Computed values

Formula; Symmetry; System; Functional; Remark; Result; experiment
Ag2HgSiTeSe3; Cm, no. 8; -; r2SCAN+rVV10; -; bulk modulus 39 GPa; -
Zr3HgO; Cmcm, no. 63; -; r2SCAN+rVV10; -; magnetic moment 0.00 μB per atom; -
LiGe2N3; Cmc21, no. 36; -; r²SCAN; -; "lattice thermal conductivity along a at 300 K by the Boltzmann equation in r2SCAN 42.02 W/(m K); lattice thermal conductivity along b at 300 K by the Boltzmann equation in r2SCAN 53.59 W/(m K); lattice thermal conductivity along c at 300 K by the Boltzmann equation in r2SCAN 61.88 W/(m K); free path beyond which half of the heat is carried at 300 K by the Boltzmann equation in r2SCAN 209.2 nm; mean lattice thermal conductivity with one isotope of each element at 300 K by the Boltzmann equation in r2SCAN 58.53 W/(m K); share of the heat-carrying phonons' scattering that is by four-phonon collisions at 300 K by the Boltzmann equation in r2SCAN 2.5 %"; -
MgCd2Te3; Cc; temperature: 300, mass of: Mg, mass: 112.4; Boltzmann equation in r2SCAN+rVV10, with Mg's mass set to 112.4; -; "share of the heat-carrying phonons' scattering that is by four-phonon collisions at 300 K by the Boltzmann equation in r2SCAN, with one element's mass changed 29.5 %; free path beyond which half of the heat is carried at 300 K by the Boltzmann equation in r2SCAN, with one element's mass changed 132.6 nm; lattice thermal conductivity along a at 300 K by the Boltzmann equation in r2SCAN, with one element's mass changed 4.43 W/(m K); lattice thermal conductivity along b at 300 K by the Boltzmann equation in r2SCAN, with one element's mass changed 4.28 W/(m K); lattice thermal conductivity along c at 300 K by the Boltzmann equation in r2SCAN, with one element's mass changed 4.59 W/(m K)"; -
(100)-oriented Ni2TiO4 surface; Fd-3m, no. 227; -; r²SCAN; -; surface energy 1.49 J/m²; -
TaSb3O7; P1, no. 1; -; r2SCAN+rVV10; -; "largest acousto-optic figure of merit for longitudinal sound 51.10 10⁻¹⁵ s³/kg; largest Brillouin figure n⁷p²/ρv 1161.5 10⁻⁹ m² s/kg; change of the mean refractive index with pressure 25.74 10⁻³ per GPa; largest stress-optic coefficient 19.08 per TPa"; -
pseudowollastonite-type SrSiO3; -; gap: HSE06, wavelength: 589, thickness: 500; r2SCAN with independent particles and HSE06's gap, at long wavelengths; -; "long-wave refractive index by independent particles 1.61; long-wave birefringence by independent particles 0.026"; refractive index = 1.634 (at 656 nm, greatest principal value, immersion method)
Lu2Si2O7; C2/m, no. 12; -; a fit to the RPA's screening (on r2SCAN's bands); -; inverse range of the screening 1.45 Å⁻¹; -
ThTa2O7; C2/m, no. 12; gap: G0W0, wavelength: 589, thickness: 500; G0W0 from r2SCAN; -; theoretical band gap by G0W0 to which the spectrum is moved 4.60 eV; -
NiNb2O4(SO3)2; P-1, no. 2; -; r2SCAN+U; -; "shear modulus 42 GPa; Young's modulus 105 GPa"; -
Bi2WO6; Pca21, no. 29; -; r2SCANh; without LO-TO splitting; highest zone-center phonon 1007 cm⁻¹; highest zone-centre phonon = 816 cm⁻¹ (orthorhombic Aurivillius, powder, 300 K, Raman)
SnW2O8; P2/c; -; AMSET without the carriers' screening of phonons (r2SCAN's bands fitted to HSE06's, with spin-orbit coupling); -; "share of polar phonons in the pure crystal's scattering of electrons at 900 K 98 %; ratio of the best axis's peak power factor with electrons at 900 K by AMSET to the worst axis's at that doping 4.8; peak power factor with electrons at 900 K by AMSET along the best axis 3.3 μW/(cm K²); conductivity with 10¹⁹ electrons per cm³ at 900 K by AMSET 4 S/cm; mobility with 10¹⁹ electrons per cm³ at 900 K by AMSET 2 cm²/(V s)"; -
pyrite-type MgTe2; Pa-3; -; r²SCAN; -; "lattice thermal conductivity in its best direction at 300 K by the Boltzmann equation in r2SCAN 4.01 W/(m K); rise in the lattice thermal conductivity in r2SCAN at 300 K with one isotope of each element 10.8 %"; -
HoCrTeO6; P-31c, no. 163; -; Boltzmann equation in r2SCAN+U; -; "share of the lattice thermal conductivity that is tunnelling between modes at 300 K by the Boltzmann equation in r2SCAN+U 2.32 %; mean width of the phonons, as a share of their frequency, at 300 K by the Boltzmann equation in r2SCAN+U 0.76 %"; -
LiSiS2; P2/m, no. 10; -; HSE; -; magnetic moment 0.00 μB per atom; -
MnIn2F6; P-1, no. 2; -; Boltzmann equation in r2SCAN+U; without scattering by spins; "ratio of the lattice thermal conductivity in r2SCAN+U at 300 K in the best direction to that in the worst 1.6; lattice thermal conductivity in r2SCAN+U at 300 K in the worst direction 1.34 W/(m K); mean lattice thermal conductivity at 300 K by the Boltzmann equation in r2SCAN+U 1.78 W/(m K)"; -
Ga2TiO5; Cmcm, no. 63; -; r²SCAN; -; bulk modulus 188 GPa; -
Ta3Pd2; I4/mmm; -; r2SCAN+rVV10, from the Fermi surface; -; mean plasma frequency 4.86 eV; -
VO2(B); C2/m; -; r2SCANh; -; theoretical band gap 0.37 eV; band gap = 0.6 eV (give or take 0.1, in a phase that strain holds, at an unstated temperature, by infrared spectroscopy and ellipsometry, on a twinned crystal)
LiCa3Ga3; C2/m, no. 12; -; r²SCAN; -; "shear modulus 19 GPa; Young's modulus 50 GPa"; -
BaTeS3; Pnma, no. 62; -; G0W0 from r2SCAN, with spin-orbit coupling where it matters, averaged at 300 K, over all directions; -; mean hole mass by G0W0 1.27 mₑ; -
Sc4TiN5; C2/m, no. 12; spin-orbit: if heavy; isotropic Eliashberg theory in r2SCAN; -; superconducting temperature by isotropic Eliashberg theory 0.0 K; -
Sc2Pd; Fd-3m, no. 227; -; r2SCAN, with independent particles; -; "film's extinction coefficient k at 365 nm 2.35; film's refractive index n at 365 nm 2.41"; -
LaCoN3; C2/m; -; phonons at Γ and the response to a field (r2SCAN); -; "static permittivity, as AMSET was given it 21.0; polar phonon's effective energy 33 meV"; -